According to r2SCAN+U, VFeO₄ in F4̄3m, cubic has a largest atom-resolved magnetic moment of 3.78 μB, a μ_0M_s of 0.00 T and an energy change from FM to the most stable non-FM ordering of -18 meV per magnetic atom. In the lab, VFeO4 (P-1) shows an ordered moment of 4.51 μB (for Fe, the largest of three sites, along the ellipse's major axis, at 2 K, by neutron diffraction).
According to HSEsol, defect chalcopyrite Ga₂CdTe₄ in I4̄, tetragonal has a net magnetic moment μ of 0.00 μ_B/atom.